PET-OMAD-S (machine-learned potential) predicts that VZn3 [#221] (2 GPa) has a G_VRH of 70.42 GPa, an E_VRH of 180.2 GPa, an elastic stiffness coefficient c11 of 202.7 GPa, an elastic stiffness coefficient c12 of 103.2 GPa, an elastic stiffness coefficient c44 of 88.86 GPa and a Poisson's ratio (Voigt–Reuss–Hill average) of 0.280.

Experiment gives YSe (Fm-3m) a volume of 23.19 Å³/atom (diffraction). DFT (PBEsol) predicts that rocksalt YSe [#225] has a volume per atom of 23.0 Å³/atom.

Experimentally, ZrMo2 (Fd-3m) has a volume of 18.20 Å³/atom (diffraction). DFT (PBE) predicts that C15 ZrMo2 [#227] has a volume per atom of 18.5 Å³/atom.

Experimentally, GaP (F-43m) has a hole mass of 0.5 m_e (zincblende, 300 K), a shear modulus of 56.5 GPa, a Young's modulus of 140 GPa, a C11 of 141.2 GPa (single crystal, 300 K) and a C12 of 62.03 GPa (zinc blende, 300 K). DFT (PBEsol) predicts that GaP has a mh* (harmonic average over directions) of 0.205 m0, a G_VRH of 52.70 GPa, an E_VRH of 130.9 GPa, an elastic stiffness coefficient c11 of 134.1 GPa and an elastic stiffness coefficient c12 of 59.87 GPa.

Measurements on SrCu2Sb2 (P4/nmm) find a band gap of 0 eV (a metal, no gap). DFT (PBE) predicts that SrCu2Sb2 [#164] has a calculated electronic band gap of 0.00 eV.

AM05 predicts that Ge3C [#115] has a volume per atom of 17.1 Å³/atom.

Measurements on RuSe2 (Pa-3) at ambient pressure find a band gap of 0.9 eV. HSE06@PBE predicts that pyrite-type RuSe2 (3 GPa) has a calculated electronic band gap of 0.95 eV.

DFT (r2SCAN) predicts that BAlP2 [#115] has a volume per atom of 15.9 Å³/atom.

DFT (PBEsol) predicts that InGaN2 [P3m1] (on the lattice of InAlN2) has a lowest q = 0 optical phonon frequency ν_opt (minus sign if imaginary) of 100.6 cm^-1.

Experimentally, FeS2 (Pa-3) at ambient pressure has a volume of 13.25 Å³/atom (diffraction). PET-OMAD-S (machine-learned potential) predicts that pyrite FeS2 (20 GPa) has a volume per atom of 11.4 Å³/atom.

DFT (PBEsol) gives TiTaW2 [#99] a ρ × λ (directional average) of 5.683 10⁻¹⁶ Ω m², a bulk resistivity × MFP, basal plane of 5.159 10⁻¹⁶ Ω m², a ρλ along the c-axis of 7.132 10⁻¹⁶ Ω m², a Poisson's ratio (Voigt–Reuss–Hill average) of 0.346, a longitudinal wave velocity of the polycrystalline aggregate of 4.574 km s⁻¹ and a transverse sound velocity vt of the polycrystalline aggregate of 2.217 km s⁻¹.

DFT (PBEsol) predicts that CaNi2P2 [#139] (fixed YNi2P2 cell) has an average nearest-neighbour interatomic distance of 2.387 Å and an average distance from the Ca site to its 16 nearest neighbors of 2.977 Å.